First-principles data

DFT (r2SCAN) run on NbWRu₆Si₄ (I4/mmm) (remark: without LO-TO splitting) finished: highest-frequency Γ mode without LO–TO splitting = 424 cm-1
r2SCAN+D3(BJ)-ATM run on Ag₂SiS₃ (Cmc2₁) (remark: without LO-TO splitting) finished: highest-frequency Γ mode without LO–TO splitting = 576 cm-1
DFT (PBEsol) run on In₂Al₂N₃As (Cmm2), pressure: 1.5 GPa (remark: without LO-TO splitting) finished: highest-frequency Γ mode without LO–TO splitting = 617 cm-1
SevenNet-0 (machine-learned potential) run on TaVAu₆ (Cmmm) (remark: without LO-TO splitting) finished: highest-frequency Γ mode without LO–TO splitting = 148 cm-1
DFT (PBEsol) run on SrBeSi₂As₄ (I4̄) (remark: doubtful: it relaxed to a cell whose proportions differ from the given one's by over 8%; without LO-TO splitting) finished: highest-frequency Γ mode without LO–TO splitting = 400 cm-1
DFT (PBEsol) run on Mg₂NBr (R3̄m) (remark: without LO-TO splitting) finished: highest-frequency Γ mode without LO–TO splitting = 435 cm-1
DFT (PBEsol) run on Cu₅Pd (R32) (remark: without LO-TO splitting) finished: highest-frequency Γ mode without LO–TO splitting = 256 cm-1
hybrid DFT (HSE06) run on Co2HfSi2 (I4/mmm), -1% biaxial strain in the (110) plane (remark: without LO-TO splitting) finished: highest-frequency Γ mode without LO–TO splitting = 553 cm-1
DFT (PBEsol) run on Ru₂Ni₃Ag (P4/mmm) (remark: without LO-TO splitting) finished: highest-frequency Γ mode without LO–TO splitting = 262 cm-1
DFT (PBEsol) run on VCr3B2 (Fmm2), +0.8% uniaxial strain along [001] (remark: without LO-TO splitting) finished: highest-frequency Γ mode without LO–TO splitting = 683 cm-1
hybrid DFT (HSE06) run on LaAgCdSb2 (P3m1), +1.5% shear strain between [11-20] and [1-100] (remark: without LO-TO splitting) finished: highest-frequency Γ mode without LO–TO splitting = 141 cm-1
r2SCAN+D3(BJ) run on InGa3Te3Se (P3m1), +0.75% biaxial strain in the (0001) plane (remark: without LO-TO splitting) finished: highest-frequency Γ mode without LO–TO splitting = 287 cm-1
DFT (r2SCAN) run on CdO (Fm-3m), -1.5% biaxial strain in the (110) plane (remark: without LO-TO splitting) finished: highest-frequency Γ mode without LO–TO splitting = 305 cm-1; vs lab value: unstrained CdO (rocksalt, Fm-3m): highest zone-centre phonon = 262 cm⁻¹ (infrared measurements)
DFT (PBEsol) run on LaCoH₆ (R3̄m), under biaxial strain of -1% in the (0001) plane (remark: without LO-TO splitting) finished: highest-frequency Γ mode without LO–TO splitting = 1932 cm-1
DFT (PBEsol) run on Sn₃Si₆C (Imm2), under biaxial strain of +1% in the (001) plane (remark: without LO-TO splitting) finished: highest-frequency Γ mode without LO–TO splitting = 476 cm-1
PET-OMAD-S (machine-learned potential) run on TaNbNi₂ (P4/mmm) (remark: without LO-TO splitting) finished: highest-frequency Γ mode without LO–TO splitting = 222 cm-1
optB88-vdW run on PtGeSi (Imm2) (remark: without LO-TO splitting) finished: highest-frequency Γ mode without LO–TO splitting = 246 cm-1
PET-OMAD-S (machine-learned potential) run on A15 Mo₃Pt (Pm3̄n) (remark: without LO-TO splitting) finished: highest-frequency Γ mode without LO–TO splitting = 246 cm-1
MACE-MPA-0 (machine-learned potential) run on cubic copper nitride (remark: without LO-TO splitting) finished: highest-frequency Γ mode without LO–TO splitting = 588 cm-1; vs lab value: Cu3N (cubic anti-ReO3, Pm-3m): highest zone-centre phonon = 629.1 cm⁻¹ (film, FTIR reflectivity and transmissivity)
DFT (PBEsol) run on Sr₂CaAu₃Si₆ (C2/m), same cell size and shape as Sr₂CaPd₃Si₆ (remark: without LO-TO splitting) finished: highest-frequency Γ mode without LO–TO splitting = 329 cm-1
DFT (PBEsol) run on Li2GeN2 (I4/mmm) (remark: without LO-TO splitting) finished: highest-frequency Γ mode without LO–TO splitting = 949 cm-1
DFT (PBEsol) run on CdCoOS (P4/nmm) (remark: without LO-TO splitting) finished: highest-frequency Γ mode without LO–TO splitting = 539 cm-1
rVV10 run on NiPtAl₂ (P4/mmm), uniaxial strain ε = +1.6% along [001] (remark: without LO-TO splitting) finished: highest-frequency Γ mode without LO–TO splitting = 324 cm-1
DFT (r2SCAN) run on La₂ZrNbGe₂ (Immm) (remark: without LO-TO splitting) finished: highest-frequency Γ mode without LO–TO splitting = 214 cm-1
DFT (r2SCAN) run on CaZn₇O₈ (P3m1), under biaxial strain of +2.25% in the (101̄0) plane (remark: without LO-TO splitting) finished: highest-frequency Γ mode without LO–TO splitting = 551 cm-1
DFT (r2SCAN) run on Pt2Al (Fm-3m) (remark: without LO-TO splitting) finished: highest-frequency Γ mode without LO–TO splitting = 358 cm-1
HSE06+D3(BJ) run on C2ClNO (P-1) (remark: without LO-TO splitting) finished: highest-frequency Γ mode without LO–TO splitting = 2363 cm-1
DFT (r2SCAN) run on ZrAl2Ge (I4/mmm) (remark: without LO-TO splitting) finished: highest-frequency Γ mode without LO–TO splitting = 318 cm-1
r2SCAN+D3(BJ) run on Mo3S3Se2Te (Cm), +1.5% biaxial strain in the (001) plane (remark: without LO-TO splitting) finished: highest-frequency Γ mode without LO–TO splitting = 420 cm-1
DFT (r2SCAN) run on In₇P₂As₂Sb₃ (R3m), uniaxial strain ε = +1.2% along [0001] (remark: without LO-TO splitting) finished: highest-frequency Γ mode without LO–TO splitting = 303 cm-1
MACE-MPA-0 (machine-learned potential) run on WAu₅ (Cmmm) (remark: without LO-TO splitting) finished: highest-frequency Γ mode without LO–TO splitting = 136 cm-1
DFT (PBEsol) run on mercury peroxide (Pa3̄), pressure: 5 GPa (remark: without LO-TO splitting) finished: highest-frequency Γ mode without LO–TO splitting = 810 cm-1